At the r2SCAN level, tetragonal SrCr<sub>2</sub>As<sub>2</sub> (I4/mmm) (remark: doubtful: it relaxed to a cell whose proportions differ from the given one's by over 8%) shows a mean atomic volume of 20.9 Å3/atom.

In the lab, unstrained FeCo2In (Fm-3m) shows a volume of 11.67 Å³/atom (diffraction). At the PBE level, Heusler FeCo<sub>2</sub>In (biaxial ε<sub>∥</sub> = -1.5%, (001) plane) shows a mean atomic volume of 13.2 Å3/atom.

At the SCAN level, monoclinic PtPdGeSi (Pm) shows a mean atomic volume of 15.3 Å3/atom.

At the PBE+U level, GdCo3Si2 (Imma) shows a mean atomic volume of 13.8 Å3/atom.

According to PBE, orthorhombic ordered PtGe<sub>0.25</sub>Si<sub>0.75</sub> (Pmc2<sub>1</sub>) (-1% [010] uniaxial strain) has a mean atomic volume of 15.7 Å3/atom.

According to r2SCAN, monoclinic HfTi<sub>2</sub>V<sub>3</sub>N<sub>6</sub> (C2/m) (-1% [001] uniaxial strain) has a mean atomic volume of 9.4 Å3/atom.

At the LDA level, cubic TiCo (Pm-3m) (biaxial ε<sub>∥</sub> = +1.5%, (001) plane) (remark: doubtful) shows a mean atomic volume of 12.3 Å3/atom.

At the PBE level, rhombohedral InBSb<sub>2</sub> (R3m) shows a mean atomic volume of 27.0 Å3/atom.

According to PET-MAD-S 1.6 (machine-learned potential), rhombohedral ordered PbS<sub>0.5</sub>Te<sub>0.5</sub> (R-3m) has a mean atomic volume of 30.8 Å3/atom.

At the PBE level, orthorhombic Ta<sub>2</sub>NbN<sub>3</sub> (Pmc2<sub>1</sub>) (biaxial ε<sub>∥</sub> = +1.5%, (100) plane) shows a mean atomic volume of 11.8 Å3/atom.

At the r2SCAN level, orthorhombic VRu<sub>2</sub>TaO<sub>8</sub> (Cmm2) shows a mean atomic volume of 10.6 Å3/atom.

At the PET-MAD-S 1.6+D3(BJ) (machine-learned potential) level, rhombohedral MoSTe (R3m) shows a mean atomic volume of 21.0 Å3/atom.

At the PET-OMAD-S (machine-learned potential) level, trigonal YGa<sub>2</sub>N<sub>3</sub> (P-3m1) shows a mean atomic volume of 11.0 Å3/atom.

Experimentally, Mg2SiO4 (Pnma) at ambient pressure has a volume of 10.34 Å³/atom (diffraction). According to MACE-MPA-0 (machine-learned potential), forsterite (Mg2SiO4) (Pnma) (at 7.5 GPa) has a mean atomic volume of 10.1 Å3/atom.

At the GFN1-xTB (tight binding) level, hexagonal ordered Mo<sub>0.5</sub>W<sub>0.5</sub>S<sub>2</sub> (P-6m2) (remark: doubtful: it relaxed to a cell whose proportions differ from the given one's by over 8%) shows a mean atomic volume of 17.3 Å3/atom.

According to PBE, monoclinic ScGa<sub>5</sub>N<sub>6</sub> (Cm) has a mean atomic volume of 12.2 Å3/atom.

At the r2SCAN level, monoclinic Ta<sub>2</sub>Nb<sub>4</sub>Se<sub>15</sub> (Cm) shows a mean atomic volume of 26.9 Å3/atom.

At the MACE-MPA-0 (machine-learned potential) level, tetragonal VNbO<sub>4</sub> (P-4m2) (under 4 GPa pressure) shows a mean atomic volume of 10.1 Å3/atom.

According to PBEsol, InSc3O6 (Cm) has a mean atomic volume of 12.2 Å3/atom.

According to rev-vdW-DF2, CoAuBi4 (C2/m) has a mean atomic volume of 25.0 Å3/atom.

At the RPBE level, cubic TiMoCoNi (F-43m) shows a mean atomic volume of 13.3 Å3/atom.

As measured, unstrained BaTiO3 (P63/mmc) has a volume of 13.21 Å³/atom (296 K, diffraction). At the MACE-MPA-0 (machine-learned potential) level, hexagonal BaTiO3 (P63/mmc) (-3% biaxial strain in the (0001) plane) shows a mean atomic volume of 13.0 Å3/atom.

According to PBEsol, monoclinic LiSb<sub>3</sub>S<sub>8</sub> (P2<sub>1</sub>/c) (under 3 GPa pressure) has a mean atomic volume of 20.4 Å3/atom.

According to vdW-DF-C09, monoclinic Ta<sub>3</sub>NbN<sub>4</sub>O<sub>4</sub> (Cm) (biaxial ε<sub>∥</sub> = +1%, (001) plane) has a mean atomic volume of 13.6 Å3/atom.

As measured, KLiTe (P4/nmm) has a volume of 30.12 Å³/atom (diffraction). According to PBE, KLiTe (P4/nmm) has a mean atomic volume of 30.3 Å3/atom.

At the PBE+D3(BJ) level, hexagonal InB<sub>5</sub>N<sub>6</sub> (P-62m) shows a mean atomic volume of 10.1 Å3/atom.

As measured, unstrained CdS (P63mc) has a volume of 25.12 Å³/atom (diffraction). At the PBE level, wurtzite CdS (P63mc) (-1.5% biaxial strain in the (0001) plane) shows a mean atomic volume of 25.7 Å3/atom.

According to PBE, monoclinic InGaPSb (Pm) has a mean atomic volume of 28.2 Å3/atom.

At the PBE+U level, rhombohedral Tl<sub>5</sub>CoF<sub>8</sub> (R-3m) shows a mean atomic volume of 22.6 Å3/atom.

As measured, WO2 (P21/c) has a volume of 11.09 Å³/atom (diffraction). At the PBE+D3(BJ) level, hexagonal WO<sub>2</sub> (tungsten dioxide) (P6<sub>3</sub>/mmc) shows a mean atomic volume of 11.6 Å3/atom.

When Y2O3 (Ia-3) is measured, the volume is 14.87 Å³/atom (diffraction). At the PBE level, cubic yttria (Ia-3) shows a mean atomic volume of 15.1 Å3/atom.

According to MACE-MPA-0 (machine-learned potential), trigonal Mg<sub>2</sub>Zn<sub>4</sub>S<sub>5</sub>Se (P3m1) has a mean atomic volume of 21.8 Å3/atom.